First-principles data

## arsenic triiodide (AsI$_3$) (R$\bar{3}$)
r2SCAN-L results
volume per atom: 42.0 Å³ per atom
lab value: volume = 40.19 Å³/atom (diffraction)

## beta-ferrous sulfate
HSEsol results
volume per atom: 11.6 Å³ per atom
lab value: volume = 11.81 Å³/atom (293 K, diffraction)

## alamosite (lead metasilicate)
revTPSS results
computed lowest direct bandgap: 3.21 eV

## Heusler GaTiNi$_2$
r2SCAN+rVV10 results
magnetic moment per atom: 0.00 Bohr magnetons per atom

## zinc-blende CdTe (F-43m)
r2SCAN+D3 results
computed VBM–CBM gap: 1.22 eV
lab value: band gap = 1.5 eV (bulk)

## PbLi$_2$GeS$_4$ (I$\bar{4}$2m)
hybrid DFT (HSE06) results
computed VBM–CBM gap: 3.11 eV
lab value: band gap = 2.41 eV

## CdDyCsSe$_3$ (Cmcm)
vdW-DF3-opt2 results
formation enthalpy: -1.39 eV/atom

## fluorite cadmium fluoride
SCAN results
computed VBM–CBM gap: 3.66 eV
lab value: band gap = 8.0 eV (approximate)

## chalcocyanite (copper sulfate)
PBEsol+U results
remark: on the crystal relaxed again in that, with a U of 7 eV on Cu
electronic contribution to the dielectric constant: 3.76

## pyrite-type rhodium diselenide (Pa$\bar{3}$)
B3LYP results
volume per atom: 19.4 Å³ per atom
lab value: volume = 17.84 Å³/atom (diffraction)

## CuAlTe2 (I-42d)
B3LYP results
volume per atom: 29.0 Å³ per atom

## cubic Y2O3 (Ia-3), on the r2SCAN structure
mTASK results
computed lowest direct bandgap: 6.75 eV
lab value: band gap = 5.6 eV (cubic)

## gurimite (barium orthovanadate)
BEEF-vdW results
formation enthalpy: -2.96 eV/atom

## D022 titanium trialuminide
revPBE+D3 results
formation enthalpy: -0.41 eV/atom
lab value: formation enthalpy = -147.7 kJ/mol, or -0.3827 eV/atom (298 K, direct reaction calorimetry)

## EuKSiS$_4$ (P2$_1$)
PBE0 results
m$_{spin}$(Eu): 6.13 μB

## AlB2-type VB2 (P6/mmm)
DFT-PBE results
second-order elastic constant C$_{33}$: 485 GPa
second-order elastic constant C$_{44}$: 224 GPa
second-order elastic constant C$_{66}$: 281 GPa

## wurtzite CdSe (P63mc)
rVV10 results
unit cell dimension a: 4.393 Å
unit-cell parameter c: 7.186 Å
lab value: a = 4.3 Å (hexagonal, point group 6mm, single crystal)

## NaCl-type ytterbium monoselenide
vdW-DF3-opt2 results
unit cell dimension a: 5.781 Å
lab value: a = 5.93 Å

## β-alumina (NaAl$_{11}$O$_{17}$)
SCAN results
formation enthalpy: -3.28 eV/atom

## chalcopyrite silver gallium telluride
r2SCAN+rVV10 results
formation enthalpy: -0.30 eV/atom
lab value: formation enthalpy = -0.3099 eV/atom (298 K, EMF)

## CaB6 (Pm-3m)
DFT (r2SCAN) results
effective isotropic shear modulus μ: 92.4 GPa
isotropic transverse contraction ratio: 0.251
second-order elastic constant C$_{11}$: 453 GPa
second-order elastic constant C$_{12}$: 5.7 GPa
second-order elastic constant C$_{13}$: 5.7 GPa
second-order elastic constant C$_{33}$: 453 GPa

## molybdenum diiodide (MoI$_2$) (Cmce)
rVV10 results
unit cell dimension a: 15.761 Å
b-axis lattice constant: 12.732 Å
unit-cell parameter c: 12.734 Å
lab value: a = 15.803, b = 12.562, c = 12.562 Å (diffraction, on the paper's own axes)

## cubic perovskite potassium cobalt fluoride
r2SCAN+U results
m$_{spin}$(Co): 2.63 μB
lab value: ordered moment = 3.3 μB (perovskite, for Co)

## alpha-magnesium orthosilicate, using the r²SCAN-relaxed structure
G₀W₀@HSE06 results
computed lowest direct bandgap: 8.81 eV
lab value: band gap = 8.8 eV (forsterite, olivine, approximate)